Calculated properties

| Formula | Symmetry | Case | lab value | Functional | Remark | Result |
|---|---|---|---|---|---|---|
| C4H2O3 | P212121, No. 19 | - | volume 11.48 Å³/atom (130 K, diffraction) | r2SCAN+rVV10 | - | V/N 10.8 Å^3/atom |
| Sc5Se2 | C2/c | (201) surface | - | r2SCAN meta-GGA | - | surface formation energy 1.10 J/m^2 |
| MnSnF4 | P-1, No. 2 | - | - | r2SCAN+U | - | shear modulus of elasticity 24 GPa; Young's modulus of elasticity 55 GPa |
| Hf3SnO8(1-10) | P1, No. 1 | against: InP | - | r2SCAN meta-GGA | from the mean of two faces 0.4 eV apart; a learned potential puts a cut that couldn't be used 0.28 J/m² lower | VBM depth below vacuum (semi-local functional) 6.47 eV; CBM depth below vacuum (semi-local functional) 2.21 eV |
| Ti9C2O4 | P-3c1, No. 165 | neutral O-site vacancy | - | r2SCAN meta-GGA | - | vacancy-induced change in total magnetic moment 0.00 μ_B |
| Ho3Pt2Ga9 | Immm, No. 71 | - | - | r2SCAN meta-GGA | - | density ρ 9.95 g/cc; energy relative to competing phases 15 meV/atom; DOS at the Fermi level 0.27 per eV per atom |
| VAs | Cmcm | (021) surface | - | r2SCAN meta-GGA | - | surface formation energy 1.39 J/m^2 |
| ordered Mg0.75Zn0.25Se(120) | Pmn21, No. 31 | - | - | r2SCAN meta-GGA | - | surface formation energy 0.45 J/m^2 |
| Li6AuSn | R-3m, No. 166 | - | - | r2SCAN+rVV10 | - | bulk modulus B0 33 GPa |
| RbAg15Ga16Se24S8(110) | P1, No. 1 | - | - | r2SCAN meta-GGA | - | surface formation energy 0.36 J/m^2 |
| Zr5Ge3 | P63/mcm | - | - | DFT (PBEsol) | - | V/N 19.3 Å^3/atom |
| ordered W0.5Mo0.5O3(011) | Amm2, No. 38 | - | - | r2SCAN meta-GGA | - | surface formation energy 0.42 J/m^2 |
| BiInTa2O8 | P-1 | (010) surface | - | r2SCAN meta-GGA | - | surface formation energy 0.89 J/m^2 |
| RbAuS3 | C2/c | (010) surface | - | the study of adsorption in HSE06+D4 (starting from r2SCAN+rVV10's structures) | - | adsorption energy E_ads of CO calculated using HSE06 with the D4 dispersion correction -0.17 eV |
| La6TeO12 | R-3, No. 148 | - | - | r2SCAN for the defects, against the other code's G0W0 band edges | - | p-type doping limit above the G0W0 VBM 1.49 eV; n-type doping limit below the G0W0 CBM 1.63 eV |
| double perovskite Ba2ScNbO6 | Fm-3m | - | - | r2SCAN+rVV10 | - | heat of formation -3.50 eV atom⁻¹ |
| Ni2Zn3Ge | Fd-3m, No. 227 | - | density 7.96 g/cm³ (Ni2SiZn3 type, X-ray density, X-ray diffraction) | r2SCAN+rVV10 | - | density ρ 8.34 g/cc; energy relative to competing phases 13 meV/atom; atomization energy per atom 3.38 eV atom⁻¹; DOS at the Fermi level 0.31 per eV per atom |
| MnFeGa2 | P4/mmm | - | - | r2SCAN meta-GGA | - | density ρ 7.74 g/cc; energy relative to competing phases -2 meV/atom; atomization energy per atom 3.58 eV atom⁻¹; DOS at the Fermi level 0.44 per eV per atom |
| MgSn2B2O8 | P-1, No. 2 | - | - | HSE06 hybrid DFT | - | calculated VBM–CBM gap 3.97 eV |
| Mn8Si2B3 | Pmmn, No. 59 | - | - | r2SCAN meta-GGA | - | formation energy E_f of the most favorable swap defect between two different elements 1.54 eV |
| Cu2MgSiSe4 | Pmn21, No. 31 | compare: mixture | - | RPBE against the same mixture relaxed again | - | E_RPBE(compound) − E_RPBE(competing-phase mixture) 10 meV/atom |
| Sr3Al2N4 | Pnna, No. 52 | - | - | r2SCAN+rVV10 | - | shear modulus of elasticity 50 GPa; Young's modulus of elasticity 129 GPa |
| Li2SnTeO6 | P-31c, No. 163 | - | Li2SnTeO6 (Pnn2): band gap 4.0 eV | HSE06 hybrid DFT | - | calculated smallest direct gap 4.70 eV; calculated band gap in the presence of spin-orbit coupling 4.57 eV |
| PdHf7Zr8O32 | P1 | - | - | r2SCAN meta-GGA | - | bulk modulus B0 195 GPa |